Calculated properties

Within HSE06, a (10-11)-oriented Zr2N2Se surface (P63/mmc, no. 194) (6.1-Å-thick slab) is found to have a computed band gap Eg of 1.72 eV.
Y substituting for Ta (site 1 of 2) in SrTa4O11 (P6322) (1 in 8) was studied in r2SCAN, where its cell parameter a equals 6.422 Å, its c lattice constant equals 12.47 Å, its ⟨d⟩ from the doped site to its 6 NNs equals 2.267 Å and its change in average atomic volume equals 6.083 %.
A neutral Li vacancy (next to 4 Li, 4 N and 2 V) in Li7VN4 (P42/nmc) (48-atom cell, from the pure elements) was studied in MACE-MPA-0 (machine-learned potential), where its formation energy equals 0.71 eV.
Within PBEsol, substitutional Nb on the Se site in magnesium selenate (I-4, no. 82) (1 of 8 replaced) is found to have a net magnetic moment of the simulation cell (spin only) of 1 μ_B and a maximum site-projected spin moment of 0.219 μ_B.
A thin film exposing the (110) face of zirconium nitride (Zr4N) (~11 Å thick, outermost Zr replaced by Ti) was studied in r2SCAN, where its magnetic moment equals 0.36 μB/atom.
brannerite UTi2O6 was studied in PBEsol, where its cell parameter a equals 9.901 Å, its cell parameter along the b axis equals 3.728 Å and its c lattice constant equals 6.826 Å. Measurements on UTi2O6 (C2/m) find a = 9.813, b = 3.769, c = 6.924 Å (powder X-ray diffraction, on the paper's own axes).
Pd substituting for Rh in Rh2CuSi (Fm-3m) (1 in 16) was studied in r2SCAN, where its cell parameter a equals 5.846 Å, its ⟨d⟩ from the doped site to its 8 NNs equals 2.557 Å and its change in average atomic volume equals 0.326 %.
Neutral Pt on the Te site (site 1 of 2) in ordered PtS0.25Se1.25Te0.5 (P1, no. 1) (24 atoms/cell) was studied in rev-vdW-DF2, where its density of states N(E) averaged over approximately EF ± 0.4 eV equals 0.252 states/eV per atom.
A neutral vacant F site in strontium zinc fluoride (SrZn2F6) (P-31m, no. 162) (27 atoms/cell) was studied in r2SCAN, where its net magnetic moment of the simulation cell (spin only) equals 1 μ_B and its maximum site-projected spin moment equals 0.082 μ_B.
As2S5 (C2/c) was studied in LDA (remark: doubtful: it includes the strain energy of another functional's geometry), where its formation energy equals -0.11 eV/atom. In the lab, As2S5 (amorphous) shows a formation enthalpy of -146 kJ/mol (298.15 K).
Within PBEsol+DMFT, a (10-10) slab of yttrium manganese aluminum germanide (Y3MnAl3Ge2) (P-62m, no. 189) (17.9-Å-thick slab) (remark: not the ground state) is found to have a computed band gap Eg of 0.00 eV.
Within PBEsol, a (100)-oriented NpAsS surface (P4/nmm, no. 129) (7.6-Å-thick slab) is found to have a vacuum work function of 3.78 eV.